Computed values

* Cs20Li2Ag8BiTa9Te40 [No. 22]: r²SCAN+rVV10 modulus of rigidity 5 GPa, Young modulus 14 GPa
* intermetallic ZrTaOs2 [No. 225]: r²SCAN+rVV10 mean atomic volume 16.5 Å³/atom
* thallium indium chloride TlInCl2 [No. 225]: r²SCAN+rVV10 (remark: with spin-orbit coupling) energy relative to competing phases 51 meV per atom
* MgSc2Se4 spinel: HSE06 hybrid DFT calculated minimum vertical gap between the valence and conduction bands 2.01 eV, calculated electronic band gap Eg with SOC included 1.86 eV; vs expt.: band gap 2.3 eV (powder, optical absorption), optical gap 2.3 eV (a weak edge, below a stronger one near 2.8 eV, at 295 K, from a Tauc plot of absorption, on a powder)
* Ba2Nb2O5N [No. 6]: r2SCAN meta-GGA modulus of rigidity 105 GPa, Young modulus 264 GPa
* manganese gallium boride Mn5Ga2B2 [No. 64], (100) surface plane: r2SCAN meta-GGA surface energy σ 1.81 J m⁻²
* lanthanum aluminum nitride LaAlN2 [No. 152], (10-12) surface plane: r²SCAN+rVV10 surface energy σ 2.04 J m⁻²
* intermetallic CsLiSn2 [No. 194]: r²SCAN+rVV10 modulus of rigidity 8 GPa, Young modulus 20 GPa
* tantalum oxide Ta2O5 [No. 194], (10-10) surface plane: r2SCAN meta-GGA valence band maximum below the vacuum level 7.50 eV
* Rb3PbLa4Ta5O21 [No. 6]: DFT (PBEsol) E_form -2.86 eV atom⁻¹
* barium lanthanum gallium silicide BaLa2Ga2Si3 [No. 166]: r²SCAN+rVV10 E_form -0.69 eV atom⁻¹
* intermetallic W10FeAl [No. 156]: r2SCAN meta-GGA mean atomic volume 15.5 Å³/atom
* zinc zirconium titanium nitride Zn2ZrTiN4 [No. 7]: HSE06 hybrid DFT mean atomic volume 12.8 Å³/atom
* intermetallic ScNiGa5 [No. 123]: r2SCAN meta-GGA ρ 6.73 g/cm3, energy relative to competing phases -7 meV per atom, E_coh 3.73 eV atom⁻¹, N(EF) 0.34 per eV per atom
* GeSb2O7 [C2/c]: r2SCAN meta-GGA compression modulus 170 GPa
* Hf8GeSi7 [No. 6]: r2SCAN meta-GGA compression modulus 157 GPa
* potassium cadmium telluride K2Cd3Te4 [No. 15]: r²SCAN+rVV10 net magnetic moment μ 0.00 μB/atom
* Sr2Rh2Zn [P-3m1]: a learned potential, on slabs that it relaxed and DFT didn't weighted surface energy ⟨γ⟩ from the Wulff construction (slabs optimised with an ML potential, not with DFT) 0.54 J m⁻², Wulff area fraction of the main facet family from slabs relaxed with a machine-learning potential but not with DFT 58 %, flatness of the Wulff construction from slabs optimized with a machine-learned interatomic potential and not with DFT 2.9, elongation of the equilibrium crystal shape from slabs relaxed with a machine-learned potential rather than DFT 1, sphericity of the equilibrium crystal shape from slabs relaxed with a machine-learning potential rather than DFT 0.77
* BaBe3O4 [P6322], (10-10) surface: r2SCAN meta-GGA surface energy σ 1.25 J m⁻²
* silver iodide AgI [No. 225]: r²SCAN+rVV10 ρ 6.97 g/cm3, energy relative to competing phases 13 meV per atom, E_coh 2.57 eV atom⁻¹; vs expt.: AgI (cubic): density 5.67 g/cm³; AgI (phase not stated): cohesive energy 109 kcal/mol (four-coordinate structure)
* ytterbium chloride YbCl2 [No. 164]: HSE06+D3 calculated bandgap energy 3.24 eV
* Al8C3N4 [No. 8]: r2SCAN meta-GGA compression modulus 186 GPa
* double perovskite Cs2NaBiCl6 (111) surface: r²SCAN+rVV10 surface energy σ 0.29 J m⁻²
* bismuth oxide BiO [No. 166]: r²SCAN+rVV10 net magnetic moment μ 0.00 μB/atom